Within rSCAN, PbCdTe2 in P3m1 is found to have a volume per atom of 40.8 A^3/atom.

HgPbSe$_6$Sn$_4$ in P2/m ((010)-plane biaxial strain: +2%) was studied in GGA-PBEsol, where its volume per atom equals 26.6 A^3/atom.

Within rVV10, C$_{10}$H$_{10}$Cl$_2$CdN$_6$O$_2$ in P$\bar{1}$ (P = 2 GPa) is found to have a volume per atom of 9.9 A^3/atom.

MgSnP2O8 in C2/m (-1% biaxial strain in the (010) plane) was studied in MACE-MPA-0 (machine-learned potential), where its volume per atom equals 11.8 A^3/atom.

Within TM, SnSe (tin selenide) in P6$_3$/mmc is found to have a volume per atom of 26.1 A^3/atom. Experimentally, SnSe (Fm-3m) has a volume of 27.27 Å³/atom (diffraction).

Within SG4, Au$_2$Ca$_3$Sb$_4$Zn$_2$ in P$\bar{3}$m1 is found to have a volume per atom of 24.8 A^3/atom.

Within GGA-PBEsol, MgTiAg4 in Cmmm (-1.5% uniaxial strain along [100]) is found to have a volume per atom of 16.6 A^3/atom.

Within SevenNet-0 (machine-learned potential), CaCoNiSi$_2$ in I$\bar{4}$ is found to have a volume per atom of 15.2 A^3/atom.